First-principles data

AM05 predicts that Sr2PtAl in R3m has a volume per atom of 33 Å³/atom.

Measurements on Bi2O3 (P-421c) find a volume of 16.88 Å³/atom (diffraction). r²SCAN+D4 predicts that rhombohedral Bi$_{2}$O$_{3}$ (bismuth oxide) in R$\bar{3}$c has a volume per atom of 16 Å³/atom.

DFT (PBEsol) gives Y6InBiO2 in Fm-3m a volume per atom of 21 Å³/atom.

DFT (PBEsol) predicts that orthorhombic InGa$_{3}$AsBi$_{3}$ in Amm2 (+0.5% biaxial strain parallel to (001)) has a calculated energy band gap of 0.0 eV.

DFT (PBEsol) gives monoclinic Ga$_{4}$N$_{3}$P in Cm a heat of formation of -0.4 eV/atom.

r2SCAN meta-GGA predicts that rhombohedral Zn$_{3}$Al in R$\bar{3}$m has an orientationally averaged unscreened plasma frequency of 10.05 eV, a Drude ħω_p (ab-plane component) of 10.25 eV, a ħω_p,c of 9.658 eV, a direction-averaged ρλ of 7.176 10⁻¹⁶ Ω m², an in-plane ρ$_{0}$ × λ (⊥ c) of 6.920 10⁻¹⁶ Ω m² and a ρλ along the c-axis of 7.751 10⁻¹⁶ Ω m².

HSE06 hybrid DFT gives trigonal Mg$_{2}$Pd$_{3}$Sb in P$\bar{3}$m1 (+1.2% biaxial strain parallel to (0001)) a near-Fermi-level density of states (DOS, window half-width ≈ 0.2 eV) of 0.302 states/eV per atom and an average in-plane stress (σ$_{xx}$ + σ$_{yy}$)/2 (tensile > 0) of 2.254 GPa.

r2SCAN meta-GGA gives monoclinic Ti$_{2}$Ag$_{3}$ in C2/m a mass density of 8.105 g/cm^3, a mean nearest-neighbour (NN) spacing of 2.868 Å, an a-axis lattice constant of 9.130 Å, a lattice parameter b of 4.060 Å, a c of 6.441 Å and a conventional-cell β of 134.0 degrees.

In the lab, unstrained FeCo2Ga (Fm-3m) shows a volume of 11.80 Å³/atom (diffraction). CHGNet 0.3.0 (machine-learned potential) predicts that Heusler FeCo$_{2}$Ga (+1.5% [111] uniaxial strain) has a volume per atom of 12 Å³/atom.

TASK predicts that HgZnTe2 in P-4m2 (-1.5% biaxial strain in the (001) plane) has a calculated energy band gap of 0.9 eV.

HSE06 hybrid DFT gives rhombohedral CoNi$_{2}$Cu in R$\bar{3}$m a calculated energy band gap of 0.0 eV.

In the lab, SrTiO3 (Pm-3m) shows a refractive index of 2.409 (single crystal, at 589 nm, Verneuil boule). In the lab, SrTiO3 (perovskite, Pm-3m) shows an electronic permittivity of 5.2. In the lab, SrTiO3 (phase not stated) shows a size of the birefringence of 0.0024 (single crystal, fully 18O-substituted, approximate low-temperature maximum, under 1.40 kV/cm along [110], rotating analyzer). SG4 predicts that rhombohedral SrTiO$_{3}$ (strontium titanate) in R3c has a ⟨ε$_{∞}$⟩ of 6.165, a static refractive index n(0) averaged over directions of 2.483 and a linear birefringence (e-ray index minus o-ray index) of -0.033.